Computed values

Ge3Si6C (space group Cm), (010) slab, 7.5 Å thin film
functional: GGA-PBEsol
mean distance to the nearest neighbour: 2.195 Å
distance between the film's outermost nuclei: 6.369 Å
shortest distance between two atoms: 1.904 Å

BN (space group P-6m2)
functional: rev-vdW-DF2
volume: 9 Å³ per atom
lab value: BN (F-43m): volume 5.91 Å³/atom (diffraction)

PbI2, 2D sheet
functional: r²SCAN
electron affinity: 3.8 eV

marcasite-type OsP2
functional: HSE
calculated band gap: 1.4 eV
lab value: optical gap 1.2 eV (ceramic, 298 K, approximate, sintered sample, diffuse reflectance)

NbSnS2Se2 (space group P3m1), neutral S interstitial, 24-atom cell, from the pure elements
functional: PBE+D3(BJ)
formation energy: 0.9 eV

ordered Mg0.5Zn0.5O (space group I41/amd), (001) slab, 4.3 Å thin film
functional: DFT-LDA
electron affinity: 3.9 eV

TiS2 (space group I-42d), (110) slab, 9.5 Å thin film
functional: GGA-PBEsol
mean distance to the nearest neighbour: 2.236 Å
distance between the film's outermost nuclei: 7.922 Å
shortest distance between two atoms: 2.197 Å

alpha-AgGaO2 (space group R-3m), S substituting for O, 1 in 14
functional: SevenNet-0 (machine-learned potential)
substitution energy: 2.4 eV

ordered PtGe0.5Si0.5 (space group Pmma), (100) slab, 9.8 Å thin film
functional: vdW-DF-C09
remark: doubtful: it includes the strain energy of another functional's geometry
surface energy: 1.1 J/m²

ordered Ge1.5Si1.5N4 (space group P-6), neutral V_N (next to 2 Ge and 1 Si), supercell of 28 atoms
functional: GGA-PBE
calculated widest gap near the Fermi level: 1.095 eV
calculated gap between filled and empty levels: 0.000 eV

ordered Si0.5Ge0.5 (space group P21)
functional: GGA-PBEsol
volume: 19 Å³ per atom

BiSbSTe2 (space group R3m), 2D sheet, 2-layer-thick film
functional: HSE06@PBE
remark: doubtful
ionization potential: 4.9 eV

GaAl5P2As3Sb (space group Cm), Zn_Al (next to 1 As, 1 P and 2 Sb), 20% Zn doping
functional: WC
remark: doubtful
calculated widest gap near the Fermi level: 0.265 eV

Lu3YO6 (space group R3)
functional: GGA-PBEsol
elastic Debye temperature: 397.8 K

ZrMoS4 (space group P-6m2)
functional: PBE+D3(BJ)
bulk modulus: 52 GPa

ordered W0.5Mo0.5O3 (space group Cmm2)
functional: GGA-PBEsol
remark: doubtful
mean electronic relative permittivity: 6.117
long-wavelength refractive index (mean over directions): 2.473